Calculated properties

With GGA-PBE, we obtain for rutile zinc fluoride a theoretical min. direct gap of 3.516 eV. When it is measured, the band gap is 7.0 eV.

With HSE, we obtain for zinc telluride (ZnTe) in F-43m (+1.6% biaxial strain in the (001) plane) a theoretical min. direct gap of 1.805 eV. As measured, unstrained ZnTe (cubic, F-43m) has a band gap of 2.25 eV (300 K).

Calculations on SnSi11 in Cm with GGA-PBEsol (remark: doubtful: the gap is so narrow that the bands may be crossed or inverted) yield a theoretical min. direct gap of 0.268 eV.

With GGA-PBEsol, we obtain for lithium zinc phosphate (LiZnPO4) in I-4 (-2% uniaxial strain along [001]) a theoretical min. direct gap of 5.131 eV.

Calculations on ordered Mg0.25Cd0.125Zn0.625Se in R3m (-3% biaxial strain in the (0001) plane) with GGA-PBE yield a theoretical min. direct gap of 0.877 eV.

With GGA-PBE, we obtain for CuAu-ordered GaAs0.5P0.5 (+3% biaxial strain in the (001) plane, other dimensions held) a theoretical min. direct gap of 0.301 eV. In experiments on GaAs0.5P0.5 (alloy, F-43m), the smallest direct gap is 2.04 eV (polycrystal, 1e+17 carriers per cm³, 300 K, electroreflectance).

Calculations on rock-salt rubidium chloride with HSE06@PBE yield a theoretical min. direct gap of 6.118 eV. Measurements on it find a band gap of 8.2 eV (NaCl type).

With HSE06@PBE, we obtain for Ba2BiO6Ta in Pmm2 (+1% uniaxial strain along [001]) a theoretical min. direct gap of 3.386 eV. Experiment gives Ba2BiO6Ta (R-3) a band gap of 3.2 eV (film, 40 nm, optical absorption).

With LDA, we obtain for Br4CuIn in C2/m (on the lattice of CuGaBr4) a theoretical min. direct gap of 0.429 eV.

With HSEsol, we obtain for cubic strontium zirconate a theoretical min. direct gap of 5.213 eV.

Calculations on ordered Mg0.6Zn0.4O in R-3m (+3.38% shear strain between [1-100] and [11-20]) with vdW-DF2 yield a theoretical min. direct gap of 2.268 eV.

Calculations on zinc-blende gallium antimonide in F-43m with PBE0 yield a theoretical min. direct gap of 1.348 eV. Experimentally, it has a band gap of 0.75 eV (zincblende, 300 K).

Calculations on ordered ZnSe0.2Te0.8 in Imm2 with HSE06@PBE yield a theoretical min. direct gap of 1.876 eV.

With GGA-PBEsol, we obtain for MgInAlO4 in R3m (at 1.5 GPa) a theoretical min. direct gap of 2.648 eV.

With HSE, we obtain for titanium orthosilicate (TiSiO4) in F-43m (+3.6% shear strain between [110] and [001]) a theoretical min. direct gap of 5.879 eV.

With HSE, we obtain for ordered In0.5Al0.5P0.5Sb0.5 in R3m (on the lattice of InAlAsSb) a theoretical min. direct gap of 0.652 eV.

Calculations on NNbO in I4_1md (+2% uniaxial strain along [110], other dimensions held) with HSE06@PBE yield a theoretical min. direct gap of 2.807 eV. When NNbO (P21/c) is measured, the optical gap is 2.1 eV (at an unstated temperature, on a film).

With HSE06@PBE, we obtain for K3O3Sb in I-43m a theoretical min. direct gap of 4.147 eV.

With GFN1-xTB (tight binding), we obtain for AlB5N6 in P3m1 (+2% uniaxial strain along [1-100], other dimensions held) a theoretical min. direct gap of 0.985 eV.

Calculations on ordered Si0.5Ge0.5 in R3m (-0.5% biaxial strain in the (0001) plane) with GW (G₀W₀@PBE) yield a theoretical min. direct gap of 0.861 eV.

With r²SCAN, we obtain for aluminum monoxycarbide (Al2CO) in P-6m2 a theoretical min. direct gap of 2.455 eV.

With PBE+D3, we obtain for MgZnO2 in P3m1 (+1.5% biaxial strain in the (0001) plane) a theoretical min. direct gap of 1.818 eV. As measured, MgZnO2 (alloy, P63mc) has a band gap of 4.5 eV (film).

With HSEsol, we obtain for GaInN3Sc in C2/c a theoretical min. direct gap of 2.632 eV.

With HSE03, we obtain for Ce3O8Zr in C2/m a theoretical min. direct gap of 3.463 eV.

With HSE06@PBE, we obtain for ordered Sn0.75Si0.25C in P-43m (+1.5% biaxial strain in the (001) plane) a theoretical min. direct gap of 2.236 eV.

With HSE, we obtain for HfSe4Sn in P-3m1 (at 1.5 GPa) a theoretical min. direct gap of 1.599 eV.

Calculations on indium monotelluride (InTe) in P-6m2 (-1.5% biaxial strain in the (0001) plane) with r²SCAN yield a theoretical min. direct gap of 0.930 eV. Experiment gives unstrained InTe (I4/mcm) a band gap of 0.22 eV (polycrystal, optical absorption).

Calculations on Mg2AlTaO6 in Fm-3m with HSE06@PBE yield a theoretical min. direct gap of 3.208 eV.

With GGA-PBEsol, we obtain for ordered GeS1.75Se0.25 in R3m (on the lattice of Sn4S7Se) a theoretical min. direct gap of 0.239 eV.

Calculations on antiferroelectric orthorhombic lead hafnate with HSE06@PBE yield a theoretical min. direct gap of 3.754 eV. Experimentally, it has a band gap of 3.4 eV (perovskite, optical measurement).

Calculations on In2O7Sn2 in Fd-3m with HSE06@PBE yield a theoretical min. direct gap of 2.006 eV.

Calculations on SSeSn in R3m (-1.6% uniaxial strain along [1-100]) with PBE0@PBE yield a theoretical min. direct gap of 1.793 eV.